crystal, symmetry, system, theory, remark, result, measured
orthorhombic ordered GeS0.5Se0.5, Pmc2_1, "ultrathin sheet, 1-layer", DFT (PBE), -, electron affinity 3.3 eV, -
Ag3SBr, R3, -, HSE06@PBE, -, calculated largest energy gap near the Fermi level 1.484 eV; calculated HOMO-LUMO energy gap ΔE_HL 1.484 eV, "Ag3SBr (cubic anti-perovskite, Pm-3m): band gap 0.97 eV (film, photothermal deflection spectroscopy)"
orthorhombic ordered Hf0.5Zr0.5O2, Pmmn, "(100) surface plane, 3.6 Å thick film", DFT (PBE), -, electron affinity 2.6 eV, -
trigonal CsInI2, P-3m1, "(10-10) surface plane, 4.5 Å thick film", DFT (PBEsol), doubtful: it includes the strain energy of another functional's geometry, surface energy σ 0.1 J/m², -
B11 ZrAg, P4/nmm, "(100) surface plane, 8.6 Å thick film", DFT (PBEsol), -, surface energy σ 1.9 J/m², -
monoclinic ordered InTe0.5Se0.25S0.25, Pm, -, PBEsol+D3(BJ), doubtful: the gap is so narrow that the bands may be crossed or inverted, calculated minimum direct energy gap 0.180 eV, -
monoclinic GaAlO3, Cm, -, PBE+D3(BJ), -, calculated VBM–CBM gap 2.9 eV, "GaAlO3 (alloy, R-3c): band gap 6.45 eV (film, XPS energy-loss onset)"
zinc-blende Si0.5Ge0.5, -, "(110) surface plane, film thickness: 9.9 Å, termination: H", HSEsol, -, electron affinity 3.3 eV, -
In3Al3Sb2PAs3, P31m, -, HSE06 hybrid DFT, -, calculated VBM–CBM gap 1.2 eV, -
Cd3Hg2S3Se2, R3m, "P substituting for S (next to 4 Cd), 1 in 12", DFT (PBE), -, ΔE_sub 2.1 eV, -
tetragonal ThSiS, I4/mmm, "Al_Si center, 1 out of 10", DFT (PBEsol), doubtful, ΔE_sub 0.7 eV, -
tetragonal niobium arsenide (NbAs), I4_1md, "(100) surface plane, 3.4 Å thick film", DFT (PBEsol), -, electron work function 4.9 eV, -